## C<sub>10</sub>H<sub>4</sub>Cl<sub>5</sub>NO<sub>2</sub>S (No. 2), -1% uniaxial strain along [001]
rev-vdW-DF2 results
mean atomic volume: 14.9 Å³ per atom
experimental value: unstrained C10H4Cl5NO2S (P-1): volume = 15.86 Å³/atom (294 K, diffraction)

## GaIn<sub>2</sub>Mg<sub>3</sub>Ca<sub>3</sub> (No. 189)
GGA-PBEsol results
mean atomic volume: 25.6 Å³ per atom

## In3AlP2Sb2 (Cm)
GGA-PBEsol results
mean atomic volume: 28.2 Å³ per atom

## Hf<sub>5</sub>N<sub>4</sub> (No. 87), -1.2% biaxial strain in the (110) plane
GGA-PBEsol results
mean atomic volume: 12.4 Å³ per atom

## Li8In (I4/mmm)
r²SCAN results
mean atomic volume: 19.4 Å³ per atom

## Ir<sub>7</sub>Nb<sub>5</sub> (No. 25), +2.4% biaxial strain in the (001) plane
PET-OMat-S (machine-learned potential) results
mean atomic volume: 16.4 Å³ per atom

## CdMnSc<sub>2</sub>C (No. 123)
GGA-PBEsol results
remark: not the ground state; doubtful
mean atomic volume: 15.5 Å³ per atom

## rhombohedral perovskite GaLaO<sub>3</sub>, at 1.5 GPa
r²SCAN results
mean atomic volume: 11.7 Å³ per atom
experimental value: GaLaO3 (R-3c) at ambient pressure: volume = 11.91 Å³/atom (diffraction)

## Mo<sub>3</sub>NbHf<sub>2</sub> (No. 166), +1% biaxial strain in the (0001) plane
PET-MAD-S 1.6 (machine-learned potential) results
mean atomic volume: 18.6 Å³ per atom

## orthorhombic GeTe, at 4 GPa
r2SCAN+rVV10 results
mean atomic volume: 24.6 Å³ per atom
experimental value: GeTe (Fm-3m) at ambient pressure: volume = 27.16 Å³/atom (diffraction)

## Pt2Si (I4/mmm), +2.4% biaxial strain in the (100) plane
GGA-PBEsol results
mean atomic volume: 15.6 Å³ per atom
experimental value: unstrained Pt2Si (I4/mmm): volume = 15.49 Å³/atom (diffraction)

## γ-AlTi, +0.5% uniaxial strain along [001]
EAM (force field) results
mean atomic volume: 16.8 Å³ per atom